Computed values

At the rigid-ion Morse (force field) level, rutile stannic oxide (biaxially strained by +2% in the (001) plane) shows a total energy per atom referenced to zero strain of 11.69 meV per atom and an average in-plane normal stress (+ tensile, − compressive) of 7.590 GPa.
According to PBEsol+D3(BJ), Ga3InTeSe3 in P3m1 (biaxially strained by -0.8% in the (0001) plane) has a CBM effective mass of 0.08 m_0.
At the MACE-MPA-0 (machine-learned potential) level, W2Nb3 in Fmmm (-1% biaxial strain in the (001) plane) shows a volume per atom of 17.2 Å³/atom.
According to PET-MAD-S 1.6 (machine-learned potential), brookite (titania) ((010)-plane biaxial strain: +1.6%, cell clamped out of plane) has a total energy per atom referenced to zero strain of 6.767 meV per atom and an average in-plane normal stress (+ tensile, − compressive) of 6.103 GPa.
According to DFT (PBE), NbTi2Hf2N5 in Cm (+2% [001] uniaxial strain, lateral dimensions fixed) has a density of states N(E) averaged over approximately EF ± 0.2 eV of 0.322 states/eV per atom.
At the bond-order (force field) level, wurtzite CdSe in P63mc (-1.6% biaxial strain in the (11-20) plane) shows a total energy per atom referenced to zero strain of 3.659 meV per atom and an average in-plane normal stress (+ tensile, − compressive) of -1.409 GPa.
In experiments on ZnS (F-43m), the highest zone-centre phonon is 277.5 cm⁻¹ (16 K, Raman scattering). According to rVV10, zinc-blende ZnS in F-43m (remark: without LO-TO splitting) has a top zone-centre optical mode of 260 cm⁻¹.
At the DFT (PBE) level, MnLi2Cl4 in Fmmm ((001)-plane biaxial strain: +3%, cell clamped out of plane) (remark: doubtful) shows a CBM effective mass of 8.49 m_0.
At the DFT (r2SCAN) level, Pb3Na in P4/mmm ((110)-plane biaxial strain: -2.25%, cell clamped out of plane) shows an average in-plane normal stress (+ tensile, − compressive) of -2.025 GPa.
At the DFT (PBEsol) level, MnHgS2 in P3m1 (remark: doubtful: it includes the strain energy of another functional's geometry) shows a heat of formation of -0.26 eV per atom.
At the PET-OMAD-S+D3(BJ) (machine-learned potential) level, Ga4Se3S in P3m1 (biaxially strained by -1.5% in the (0001) plane) shows a total energy per atom referenced to zero strain of 4.100 meV per atom and an average in-plane normal stress (+ tensile, − compressive) of -2.044 GPa.
At the SCAN level, WSnO5 in I4mm shows a computed bandgap energy of 2.58 eV.
According to DFT (PBEsol), Al2AsSb in P3m1 has an elastic Debye temperature θD of 315.9 K.
According to SevenNet-l3i5 (machine-learned potential), BiAuSr in P6_3/mmc (biaxially strained by -1% in the (10-10) plane) (remark: without LO-TO splitting) has a top zone-centre optical mode of 91 cm⁻¹.
At the GLLB-SC level, W3MoS2Se6 in P3m1 (+1.6% biaxial strain in the (0001) plane) shows a CBM effective mass of 0.66 m_0.
According to PET-OMat-S (machine-learned potential), Sn2Mn3V3 in P-6m2 has a lowest optical phonon frequency at Γ (imaginary shown as negative) of 96.50 cm⁻¹.
According to SevenNet-l3i5 (machine-learned potential), Al4NiIr2Mn in Cmmm has a lowest optical phonon frequency at Γ (imaginary shown as negative) of 63.53 cm⁻¹.
According to DFT (r2SCAN), Zn6K2O7 in P4_2/mnm (biaxially strained by -0.8% in the (001) plane) has a computed bandgap energy of 1.39 eV.
At the hybrid DFT (HSE06) level, a sheet of GeSb2SeTe3 (+1.2% biaxial strain in its plane) (remark: doubtful) shows a conduction band minimum below the vacuum level of 4.93 eV.
According to revPBE+D3(BJ), Bi2TeSe in P3m1 (+2.25% biaxial strain in the (0001) plane) has a volume per atom of 31.1 Å³/atom.
According to PBE+U, V2LaSr3O9 in P6_3/mmc has an a of 5.755 Å and a unit-cell parameter c of 15.45 Å.
At the B3LYP level, Nb2LaAgO7 in I-4m2 (10 GPa) shows a computed bandgap energy of 1.99 eV.
At the rigid-ion Morse (force field) level, Ge3SiO8 in R-3 shows a volume per atom of 8.7 Å³/atom.
According to DFT (r2SCAN), Ti5MoN6 in C2/m (-3.6% uniaxial strain along [001], other dimensions held) has a density of states N(E) averaged over approximately EF ± 0.4 eV of 0.411 states/eV per atom, a total energy per atom referenced to zero strain of 23.22 meV per atom and a uniaxial stress σ (positive in tension) of -21.95 GPa.
When Ba2BiTaO6 (R-3) is measured, the band gap is 3.2 eV (film, 40 nm, optical absorption). At the DFT (PBE) level, Ba2BiTaO6 in R-3 (-3% biaxial strain in the (10-10) plane) shows a computed bandgap energy of 2.08 eV.
According to rSCAN, Ni2CoFe5B8 in Pm (uniaxially strained by +2% along [100]) has a density of states N(E) averaged over approximately EF ± 0.4 eV of 0.465 states/eV per atom, a spin polarization near the Fermi level of -19.24 % and a largest atomic spin magnetic moment of 2.317 Bohr magnetons.
At the PW91 level, nickel monosilicide in Pmmn (uniaxially strained by +2.4% along [010]) shows a density of states N(E) averaged over approximately EF ± 0.2 eV of 0.287 states/eV per atom and an average electron speed at the Fermi level of 5.689 10⁵ m/s.
Experimentally, LaAlO3 (Pm-3m) has a = 3.79 Å (E2_1 (perovskite type), listed as cubic, diffraction). Experimentally, LaAlO3 (perovskite, R-3c) has a density of 6.532 g/cm³ (from unit-cell volume). At the DFT (PBE) level, cubic LaAlO3 in Pm-3m shows a density of 6.409 g/cm3, a nearest-neighbor distance averaged over all atoms of 2.064 Å, an a of 3.812 Å and a mean La-site bond distance (CN = 12) of 2.696 Å.
At the BLYP level, Mo3RuN4 in P6_3mc (5 GPa) shows a density of states N(E) averaged over approximately EF ± 0.4 eV of 0.364 states/eV per atom.
At the hybrid DFT (HSE06) level, Mo2WO9 in P-3m1 shows a computed bandgap energy of 1.07 eV.
At the DFT (PBE) level, TiNbCSi in R3m (at 5 GPa) shows a relative change in volume ΔV/V0 of -2.728 %.
At the optB88-vdW level, Cd2SSe in P3m1 (remark: doubtful: the differences between the cells may be largely numerical noise or rounding) shows a harmonic mean of the directional hole effective masses of 0.228 m_0.